{"compound": "cubic Y2Rh6BC", "space_group": "Fm-3m, #225", "method": "DFT (r2SCAN)", "density of states within about 0.2 eV of the Fermi level [states/eV per atom]": 0.554, "shear modulus (Hill average) [GPa]": 83.93, "Young's modulus (Hill average) [GPa]": 221.4, "elastic constant C11 [GPa]": 352.1, "elastic constant C12 [GPa]": 129.8, "elastic constant C44 [GPa]": 69.48}
{"compound": "tetragonal RbF2", "space_group": "I4/mmm, #139", "system": "under uniaxial strain of +3% in the [100] direction", "method": "r²SCAN+D4", "density of states within about 0.2 eV of the Fermi level [states/eV per atom]": 1.344, "mean Fermi velocity [10⁵ m/s]": 1.310, "energy relative to the unstrained cell [meV/atom]": 1.297, "uniaxial stress, positive in tension [GPa]": 0.806}
{"compound": "orthorhombic Hf4PdAg", "space_group": "Cmmm, #65", "method": "hybrid DFT (HSE06)", "density of states within about 0.2 eV of the Fermi level [states/eV per atom]": 0.417}
{"compound": "monoclinic MoTeS4", "space_group": "P2/m, #10", "method": "r²SCAN+rVV10", "density of states within about 0.2 eV of the Fermi level [states/eV per atom]": 0.175, "spin polarisation near the Fermi level [%]": 99.72, "largest spin moment on one atom [μB]": 1.752}
{"compound": "LaRu2As2", "space_group": "I4/mmm", "method": "WC", "density of states within about 0.2 eV of the Fermi level [states/eV per atom]": 0.534}
{"compound": "Hf2In2N", "space_group": "R-3m", "system": "on the lattice of Ti2In2N", "method": "DFT (r2SCAN)", "density of states within about 0.2 eV of the Fermi level [states/eV per atom]": 0.344}
{"compound": "orthorhombic Cu2GeTe3", "space_group": "Imm2, #44", "method": "DFT-PBEsol", "density of states within about 0.2 eV of the Fermi level [states/eV per atom]": 0.176}
{"compound": "orthorhombic TaNb2Mo", "space_group": "Immm, #71", "system": "cell parameters taken from HfNb2Mo", "method": "DFT (r2SCAN)", "density of states within about 0.2 eV of the Fermi level [states/eV per atom]": 0.965, "mean Fermi velocity [10⁵ m/s]": 4.578, "Drude plasma energy (mean over directions) [eV]": 6.344, "resistivity times mean free path, ρλ (mean over directions) [10⁻¹⁶ Ω m²]": 7.073}
{"compound": "cubic IrAg7", "space_group": "Fm-3m, #225", "system": "biaxial ε∥ = +3%, (001) plane", "method": "DFT (LDA)", "density of states within about 0.2 eV of the Fermi level [states/eV per atom]": 0.387, "energy relative to the unstrained cell [meV/atom]": 5.994, "mean in-plane stress, positive in tension [GPa]": 1.825}
{"compound": "orthorhombic Ca2PdCuN2", "space_group": "Pmmm, #47", "method": "DFT (LDA)", "density of states within about 0.2 eV of the Fermi level [states/eV per atom]": 0.385}
{"compound": "tetragonal Ru2IrNi2Al5", "space_group": "P4mm, #99", "system": "under uniaxial strain of +3% in the [100] direction, other dimensions fixed", "method": "hybrid DFT (HSE06)", "density of states within about 0.2 eV of the Fermi level [states/eV per atom]": 0.267}
{"compound": "Nb5In3", "space_group": "Cmmm", "method": "DFT (r2SCAN)", "density of states within about 0.2 eV of the Fermi level [states/eV per atom]": 0.589}
{"compound": "tetragonal WPt2Cu", "space_group": "P4/mmm, #123", "method": "DFT-PBEsol", "density of states within about 0.2 eV of the Fermi level [states/eV per atom]": 0.458, "mean Fermi velocity [10⁵ m/s]": 5.508, "shear modulus (Hill average) [GPa]": 119.8, "Young's modulus (Hill average) [GPa]": 311.1, "elastic constant C11 [GPa]": 461.1, "elastic constant C12 [GPa]": 124.8}
{"compound": "MoPtAl2", "space_group": "P4/mmm", "method": "rev-vdW-DF2", "density of states within about 0.2 eV of the Fermi level [states/eV per atom]": 0.657, "mean Fermi velocity [10⁵ m/s]": 3.752}
{"compound": "trigonal HfV2S3Se3", "space_group": "P3m1, #156", "system": "cell parameters taken from HfSn2S3Se3", "method": "EV93", "density of states within about 0.2 eV of the Fermi level [states/eV per atom]": 0.735, "spin polarisation near the Fermi level [%]": 85.58, "largest spin moment on one atom [μB]": 1.511}
{"compound": "Sc2Si3", "space_group": "Imm2", "system": "on the lattice of Y2Si3", "method": "r²SCAN-L", "density of states within about 0.2 eV of the Fermi level [states/eV per atom]": 0.404}
{"compound": "tetragonal Y4Ru3In", "space_group": "P4/mmm, #123", "method": "rMS-RPBEl", "density of states within about 0.2 eV of the Fermi level [states/eV per atom]": 0.572}
{"compound": "hexagonal Be5Ti", "space_group": "P6/mmm, #191", "system": "cell parameters taken from Be5Zr", "method": "WC+SOC", "density of states within about 0.2 eV of the Fermi level [states/eV per atom]": 0.355}
{"compound": "cubic Ni3SnN", "space_group": "Pm-3m, #221", "system": "biaxial ε∥ = -3%, (111) plane", "method": "DFT-PBEsol", "density of states within about 0.2 eV of the Fermi level [states/eV per atom]": 0.666, "energy relative to the unstrained cell [meV/atom]": 11.54, "mean in-plane stress, positive in tension [GPa]": -5.515}
{"compound": "orthorhombic Nb", "space_group": "Fddd, #70", "method": "hybrid DFT (HSE06)", "density of states within about 0.2 eV of the Fermi level [states/eV per atom]": 0.899, "mean Fermi velocity [10⁵ m/s]": 6.393}
{"compound": "cubic TiIr7", "space_group": "Fm-3m, #225", "system": "biaxial ε∥ = +2%, (001) plane", "method": "optB88-vdW", "density of states within about 0.2 eV of the Fermi level [states/eV per atom]": 0.700, "energy relative to the unstrained cell [meV/atom]": 18.32, "mean in-plane stress, positive in tension [GPa]": 9.754}
{"compound": "tetragonal YCo2Ge2", "space_group": "I4/mmm, #139", "method": "hybrid DFT (HSE06)", "density of states within about 0.2 eV of the Fermi level [states/eV per atom]": 0.236}
{"compound": "Heusler NbCo2Al", "space_group": "Fm-3m", "system": "+3% shear strain between [001] and [110]", "measured": "unstrained NbCo2Al (Fm-3m): ordered moment 0.67 μB (for Co)", "method": "DFT (r2SCAN)", "density of states within about 0.2 eV of the Fermi level [states/eV per atom]": 0.212, "mean Fermi velocity [10⁵ m/s]": 4.509, "spin polarisation near the Fermi level [%]": 99.96, "largest spin moment on one atom [μB]": 1.190, "energy relative to the unstrained cell [meV/atom]": 4.946, "shear stress [GPa]": 4.043}
{"compound": "orthorhombic Ba2NiCu", "space_group": "Amm2, #38", "system": "cell parameters taken from Ba2PtCu", "method": "hybrid DFT (HSE06)", "density of states within about 0.2 eV of the Fermi level [states/eV per atom]": 0.603, "mean Fermi velocity [10⁵ m/s]": 4.334}
{"compound": "Mg2NiCu", "space_group": "P4/mmm", "method": "DFT-PBEsol", "density of states within about 0.2 eV of the Fermi level [states/eV per atom]": 0.462, "mean Fermi velocity [10⁵ m/s]": 6.296, "shear modulus (Hill average) [GPa]": 36.13, "Young's modulus (Hill average) [GPa]": 95.11, "elastic constant C11 [GPa]": 104.2, "elastic constant C12 [GPa]": 77.22}
{"compound": "VWPt6", "space_group": "P-6m2", "method": "SCAN", "density of states within about 0.2 eV of the Fermi level [states/eV per atom]": 0.552}
{"compound": "tetragonal Ti3Pd5", "space_group": "P4/mmm, #123", "system": "biaxial ε∥ = -1.6%, (110) plane", "method": "hybrid DFT (HSE06)", "remark": "doubtful: the k-mesh, or the interpolation on it, may be too coarse", "density of states within about 0.2 eV of the Fermi level [states/eV per atom]": 0.393}
{"compound": "SrCu2", "space_group": "P6/mmm", "method": "DFT-PBEsol", "density of states within about 0.2 eV of the Fermi level [states/eV per atom]": 0.384, "mean Fermi velocity [10⁵ m/s]": 6.912, "shear modulus (Hill average) [GPa]": 24.61, "Young's modulus (Hill average) [GPa]": 63.93, "elastic constant C11 [GPa]": 96.30, "elastic constant C12 [GPa]": 47.53}
{"compound": "cubic Ge3Pb5", "space_group": "P-43m, #215", "method": "hybrid DFT (HSE06)", "density of states within about 0.2 eV of the Fermi level [states/eV per atom]": 0.152}
{"compound": "tetragonal Ni2AuCd", "space_group": "P4/mmm, #123", "system": "under uniaxial strain of -1% in the [100] direction", "method": "HSEsol+SOC", "density of states within about 0.2 eV of the Fermi level [states/eV per atom]": 0.363, "mean Fermi velocity [10⁵ m/s]": 6.079}
{"compound": "L12 PtPd3", "space_group": "Pm-3m", "method": "DFT (r2SCAN)", "density of states within about 0.2 eV of the Fermi level [states/eV per atom]": 1.879, "mean Fermi velocity [10⁵ m/s]": 2.740}
{"compound": "hexagonal TiRhSn", "space_group": "P6_3/mmc, #194", "method": "DFT (LDA)", "density of states within about 0.2 eV of the Fermi level [states/eV per atom]": 0.715}